r2SCAN meta-GGA gives LaSnPb2 [P4/mmm] a ΔEf of -0.56 eV per atom.

When AlGaO3 (alloy, R-3c) is measured, the band gap is 6.45 eV (film, XPS energy-loss onset). DFT-LDA predicts that aluminum gallium oxide (AlGaO₃) [R3̄] has a calculated Eg of 4.21 eV.

PBE0@PBE gives the (11-20) surface of Al2AsSb [P3m1] (4.2 Å film) an E_vac − E_VBM of 6.20 eV.

DFT (PBEsol) predicts that a (110)-oriented L10 PtNi surface [P4/mmm] (9.5-Å-thick slab) has a mean nearest-neighbor separation of 2.564 Å, a slab thickness d between the centres of the outermost atoms of 7.538 Å and a smallest interatomic separation of 2.539 Å.